crystal & symmetry & system & measured & theory & remark & result \\
\hline
Ba$_3$Ag$_2$Te$_4$ & No. 8 & - & - & r2SCAN+rVV10 & - & average electron effective mass 0.35 m_0 \\
Nb$_2$Sn & No. 63 & element: Sn & - & PBEsol, harmonic & - & single-axis r.m.s. vibration amplitude of tin at 298 K calculated with the PBEsol functional 0.066 Å \\
CaIn7Sn & P3m1 & - & - & r2SCAN & - & solar absorptivity of a planar surface 17 %; Q$_{LSP}$ (−ε′/ε″) at 633 nm 1.45; reflectance at 633 nm 84 %; visible light transmission (VLT) at 10 nm film thickness 14 %; reflectivity difference ΔR between polarisations at λ = 633 nm 5 points; mean interband contribution to Im ε between 800 and 2500 nm 98.7 \\
TbScS$_3$ & No. 62 & - & - & HSE06 & 4f levels left out & calculated bandgap 2.75 eV \\
LiAl(CN$_2$)$_2$ & No. 60 & - & - & r2SCAN, of the electrons alone & - & linear birefringence 0.531; refraction index 1.868 \\
Tl$_4$HgBr$_6$ & No. 229 & - & - & r2SCAN+rVV10 & - & density 6.23 g/cm^3; decomposition energy (negative if stable) 95 meV per atom; energy of cohesion 2.50 eV atom⁻¹ \\
ThOCl$_2$ & No. 11 & - & - & r2SCAN, of the electrons alone, at long wavelengths & - & linear birefringence 0.085; refraction index 1.997 \\
BaZnIn$_3$ & No. 107 & - & - & PBEsol & - & formation energy from the elements -0.39 eV atom⁻¹ \\
Cs$_2$SiB$_4$O$_9$ & No. 5 & - & - & r2SCAN & - & density 3.51 g/cm^3; decomposition energy (negative if stable) -10 meV per atom; energy of cohesion 6.19 eV atom⁻¹ \\
thallium antimonide & No. 221 & - & - & r2SCAN+rVV10 & - & density 9.57 g/cm^3; decomposition energy (negative if stable) 215 meV per atom; energy of cohesion 2.38 eV atom⁻¹; density of states at the Fermi level 0.54 per eV per atom \\
KBi & No. 123 & - & - & vdW-DF-cx & - & atomic volume 34.5 A^3/atom \\
La2Bi3Te3I9 & Cm & - & - & HSE06 with spin-orbit coupling & - & HSE06 spin splitting at the conduction band minimum 184 meV; HSE06 linear spin-splitting constant α$_{CBM}$ 2.04 eV Å; HSE06 Rashba fraction of the CBM spin texture 99 %; HSE06 single-axis weight of the spin polarisation at the bottom of the conduction band 52 %; HSE06-calculated overall uniaxial share of spin polarisation at the conduction band edge 51 %; valley splitting at the valence band maximum (HSE06) 0.000 meV \\
SrCu$_2$SiSe$_4$ & No. 23 & - & - & r2SCAN & - & formation energy from the elements -0.84 eV atom⁻¹ \\
barium zincate & No. 152 & - & - & r2SCAN & - & formation energy from the elements -2.26 eV atom⁻¹ \\
tetragonal silicon disulfide & - & start: r²SCAN & - & G0W0@r2SCAN & - & G0W0-corrected r2SCAN minimum direct band gap 4.58 eV; difference between the direct and fundamental band gaps (G0W0 from r2SCAN) 0.09 eV \\
lead iodide & No. 51 & - & - & r2SCAN+rVV10 & - & lowest optical phonon frequency at Γ 17 cm-1; frequency of the highest optical mode at the Γ point (LO–TO splitting included) 127 cm-1; lowest principal static relative permittivity 7.36 \\
Lu$_4$N$_3$ & No. 221 & - & - & r2SCAN, from the optical spectrum & - & free-carrier plasma frequency ω$_p$ 3.32 eV \\
CaLuSe2 & I41/amd & - & - & r2SCAN & - & minimum principal-axis plasma energy ħω_p,min 4.00 eV; solar absorptivity of a planar surface 51 %; Q$_{LSP}$ (−ε′/ε″) at 633 nm 0.04; reflectance at 633 nm 18 %; visible light transmittance of a 10 nm thick film 85 % \\
Y$_2$PdIn & No. 225 & - & - & PBEsol & - & atomic volume 23.4 A^3/atom \\
NiAs-type PtSb & No. 194 & - & - & r2SCAN+rVV10 & - & density 12.74 g/cm^3; decomposition energy (negative if stable) 12 meV per atom; energy of cohesion 4.88 eV atom⁻¹; density of states at the Fermi level 0.44 per eV per atom \\
BaB$_2$Se$_4$ & No. 66 & - & - & HSE06 & - & calculated direct band gap 2.73 eV \\
wolframite-type MgWO4 & P2/c & - & band gap = 4.95 eV (77 K, excitation threshold of thermally stimulated luminescence) & HSE06 & - & calculated direct band gap 4.95 eV \\
IrAl$_4$Ge & No. 140 & - & - & r2SCAN & - & density 6.18 g/cm^3; energy of cohesion 4.53 eV atom⁻¹; density of states at the Fermi level 0.274 per eV per atom \\
SrNiP & No. 187 & - & - & r2SCAN & - & density 4.95 g/cm^3; decomposition energy (negative if stable) 51 meV per atom; energy of cohesion 4.23 eV atom⁻¹; density of states at the Fermi level 0.53 per eV per atom \\
K$_2$CuNbSe$_4$ & No. 70 & - & - & r2SCAN, of the electrons alone, at long wavelengths & - & linear birefringence 0.400; refraction index 2.251 \\
TcPtB & No. 164 & - & - & PBEsol & - & net magnetic moment μ 0.00 μB/atom \\
ScAg$_2$Al & No. 225 & - & - & r2SCAN & - & density 6.77 g/cm^3; decomposition energy (negative if stable) -11 meV per atom; energy of cohesion 3.67 eV atom⁻¹; density of states at the Fermi level 0.37 per eV per atom \\
NaCa$_2$IO$_6$ & No. 14 & - & - & r2SCAN & - & density 4.27 g/cm^3; decomposition energy (negative if stable) -36 meV per atom; energy of cohesion 4.34 eV atom⁻¹ \\
skutterudite Sn$_3$Ir$_2$Se$_3$ & - & - & - & r2SCAN & - & formation energy from the elements -0.53 eV atom⁻¹ \\
CsLuCl$_3$ & No. 194 & - & - & r2SCAN+rVV10 & - & atomic volume 29.0 A^3/atom \\
SrOsSi$_3$ & No. 107 & - & - & r2SCAN & - & density 6.53 g/cm^3; decomposition energy (negative if stable) 122 meV per atom; energy of cohesion 5.17 eV atom⁻¹; density of states at the Fermi level 0.38 per eV per atom \\
Ra2Pd & Pa-3 & - & - & r2SCAN & - & atomic volume 45.1 A^3/atom \\